DFT results

As1 Ba1 F1 in Cmcm, #63 by r²SCAN+rVV10 -> volume 23.6 Å³ per atom
MgGaAlSe4 (magnesium gallium aluminum selenide) in I-4, #82 by r²SCAN+rVV10 -> volume 25.1 Å³ per atom
RbCeSe2 (rubidium cerium selenide) in R-3m, #166 by r²SCAN+rVV10 -> volume 32.9 Å³ per atom; vs expt.: volume 32.86 Å³/atom (153 K, diffraction)
NaMnF4 in P21/c by r²SCAN+U -> volume 12.8 Å³ per atom; vs expt.: volume 12.78 Å³/atom (diffraction)
Ag2MgSnS4 in P-42m by r2SCAN meta-GGA -> volume 23.9 Å³ per atom
purple plague (AuAl2) in Fm-3m by r2SCAN meta-GGA -> volume 18.1 Å³ per atom; vs expt.: volume 18.00 Å³/atom (diffraction)
stannum indium sulfide in R3m, #160 by r2SCAN meta-GGA -> volume 23.8 Å³ per atom
Sr2MoO4 (strontium molybdenum oxide) in Pbca, #61 by r²SCAN+U -> volume 14.5 Å³ per atom
As1 O7 Y3 in Cmcm, #63 by r2SCAN meta-GGA -> volume 12.4 Å³ per atom
CaAl12Si4O27 in P-3 by r2SCAN meta-GGA -> volume 8.9 Å³ per atom
In2 S2 Te1 in I41md, #109 by r²SCAN+rVV10 -> volume 31.0 Å³ per atom
Rb2NiF6 in Fm-3m by r²SCAN+U -> volume 16.5 Å³ per atom; vs expt.: volume 16.83 Å³/atom (diffraction)
Cu3 S2 Se2 V1 in Cmm2, #35 by r2SCAN meta-GGA -> volume 20.6 Å³ per atom
BaYAuSe3 (barium yttrium gold selenide) in Cmcm, #63 by r²SCAN+rVV10 -> volume 26.4 Å³ per atom
Ta2Ni3S8 (tantalum nickel sulfide) in Pbam, #55 by r2SCAN meta-GGA -> volume 18.9 Å³ per atom; vs expt.: volume 18.10 Å³/atom (diffraction)
B2 K1 O6 Sb1 in Cc, #9 by r2SCAN meta-GGA -> volume 12.3 Å³ per atom; vs expt.: volume 12.15 Å³/atom (293 K, diffraction)
As1 Sc3 Te3 in P21/m, #11 by r²SCAN+rVV10 -> volume 26.6 Å³ per atom
hexagonal Mn3Sn in P63/mmc, #194 by r2SCAN meta-GGA -> volume 16.5 Å³ per atom; vs expt.: volume 15.77 Å³/atom (diffraction)
Ba4 Cr2 Mo1 O12 W1 in R-3m, #166 by r²SCAN+U -> volume 13.0 Å³ per atom
cubic perovskite potassium zinc fluoride by r2SCAN meta-GGA -> volume 13.2 Å³ per atom; vs expt.: volume 13.29 Å³/atom (diffraction)
MgMn2O8 (magnesium manganese oxide) in P-3m1, #164 by r²SCAN+rVV10 -> volume 13.0 Å³ per atom
SrV2F12 in P-4m2 by r²SCAN+rVV10 -> volume 14.6 Å³ per atom
silver selenide in Pnma, #62 by r2SCAN meta-GGA -> volume 20.4 Å³ per atom; vs expt.: Ag2Se (P212121): volume 19.86 Å³/atom (290 K, diffraction)
Cr1 F1 O4 Y1 in C2/m, #12 by r2SCAN meta-GGA -> volume 14.9 Å³ per atom